First-principles data

crystal & space group & case & expt. & functional & remark & result \\
\hline
MoCuAl2 & P4/mmm & +1.2% biaxial strain in the (100) plane & - & DFT (r2SCAN) & - & mean atomic volume 14 Å³/atom \\
GaAl2Sb3 & P3m1 & ordering with P3m1 symmetry, 33% of pairs unlike & - & PBEsol+D3(BJ) & - & calculated energy band gap 0.3 eV \\
CrNi6Sn & P4/mmm & +2% uniaxial strain parallel to [001] & - & DFT (r2SCAN) & - & mean atomic volume 12 Å³/atom \\
Mg4ZnTe5 & R-3m & - & - & r²SCAN+rVV10 & - & calculated minimum direct energy gap 0.675 eV \\
Ni5FeCo4 & P4/mmm & - & - & rVV10 & doubtful: it includes the strain energy of another functional's geometry & ΔHf 0.1 eV atom⁻¹ \\
AuPF6 & F-43m & - & - & RPA@r²SCAN & doubtful: it includes the strain energy of another functional's geometry & relative total energy (Fm-3m phase taken as zero) -29.39 meV per atom \\
L12 Fe3Ga & - & -1.5% uniaxial strain parallel to [111] & - & DFT (LDA) & - & calculated energy band gap 0.0 eV \\
Re2Co2Pd2GaAl & P-4m2 & - & - & r²SCAN+rVV10 & - & ΔHf 0.0 eV atom⁻¹ \\
Zr6CuSn & Pm-3 & +1% uniaxial strain parallel to [111] & - & SevenNet-l3i5 (machine-learned potential) & - & energy relative to the unstrained structure 0.292 meV per atom; σ_uniaxial (tensile > 0) 0.436 GPa \\
Mo5Ga2C3 & R-3m & - & - & DFT (r2SCAN) & - & average DOS within approximately ±0.2 eV of the Fermi level 0.609 states/eV per atom \\
CuZrF6 & P-3 & - & - & rev-vdW-DF2 & - & net spin moment 0.1 μB/atom \\
PdCu4Mg3Zn & Fmm2 & - & - & PET-MAD-S 1.6 (machine-learned potential) & - & B0 86 GPa \\
HfNiC2 & P4/nmm & - & - & PET-OMat-S (machine-learned potential) & - & C44 83.16 GPa; VRH Poisson's ratio 0.284; longitudinal wave velocity of the polycrystalline aggregate 5.958 km s⁻¹; S-wave velocity of the polycrystalline material 3.271 km s⁻¹; Debye characteristic temperature from elastic data 502.2 K \\
Sn2Ge3Se5 & Immm & - & Sn0.40Ge0.60Se (Pnma): band gap = 1.05 eV (nanostructure, diffuse reflectance) & revTPSS & - & calculated energy band gap 0.0 eV \\
Pu2O2S & P-3m1 & +0.8% uniaxial strain parallel to [0001] & - & DFT (r2SCAN) & - & wavenumber of the lowest-lying optical phonon at the Brillouin zone centre (negative if imaginary) 78.47 1/cm \\
MgPt5Pd2 & I4/mmm & - & - & MACE-MPA-0 (machine-learned potential) & - & mean atomic volume 15 Å³/atom \\
monoclinic ZrO2 & P21/c & - & volume = 11.73 Å³/atom (298 K, diffraction) & DFT (PBEsol) & - & mean atomic volume 12 Å³/atom \\
FePd5Sb & P4/mmm & - & - & DFT (PBEsol) & - & B0 169 GPa \\
scheelite GdNbO4 & - & ε_biax = +1.2% in the (001) plane & - & CHGNet 0.3.0 (machine-learned potential) & - & energy relative to the unstrained structure 2.501 meV per atom; average in-plane normal stress (+ tensile, − compressive) 2.531 GPa \\
SnPbTi2O6 & Amm2 & - & - & DFT (PBEsol) & without LO-TO splitting & ω_max(Γ) 692 1/cm \\
GaAl4N5 & I4/m & -4.5% uniaxial deformation along [100], cell otherwise fixed & - & DFT (LDA) & - & calculated minimum direct energy gap 4.049 eV \\
Zr2NiSi3 & P63/mmc & - & - & hybrid DFT (HSE06) & - & B0 171 GPa \\
CaSnI4 & C2/m & - & - & rev-vdW-DF2 & - & wavenumber of the lowest-lying optical phonon at the Brillouin zone centre (negative if imaginary) 32.67 1/cm \\
C10H8N2 & P21/c & under 1.5 GPa pressure & - & BEEF-vdW & doubtful & hole effective mass mh* harmonically averaged over directions 4.505 m_0 \\
BaP2O4H4 & Ccce & - & - & r²SCAN+D3(BJ) & - & calculated energy band gap 5.5 eV \\
Zr2Si & I4/mcm & +2.4% uniaxial strain parallel to [110] & unstrained Zr2Si (tetragonal, I4/mcm): band gap = 0 eV (metallic, no gap) & v2-sregTM & - & calculated energy band gap 0.0 eV \\
LuMn2Sn2 & I4/mmm & at the lattice parameters of LuMn2Ge2 & - & DFT (PBEsol) & - & calculated energy band gap 0.0 eV \\
HgCd2S2Te & P3m1 & - & - & Stillinger-Weber (force field) & - & VRH shear modulus G 25.58 GPa; Young's modulus E in the Hill approximation 66.22 GPa; C11 86.04 GPa; C12 35.90 GPa; C13 35.14 GPa; C33 99.05 GPa \\
Hg2Zn3Se2STe2 & P1 & ordering with P1 symmetry, 54% of pairs unlike & - & hybrid DFT (HSE06) & - & calculated energy band gap 0.9 eV \\
Zn2PN3 & Cmc21 & ε_biax = +2% in the (001) plane & - & DSH & - & calculated minimum direct energy gap 5.244 eV \\
PbMg5Se4Te2 & P3m1 & - & - & PET-OMat-S (machine-learned potential) & - & mean atomic volume 31 Å³/atom \\
HfNb2AlC2 & P63/mmc & - & - & DFT (r2SCAN) & - & mean atomic volume 14 Å³/atom \\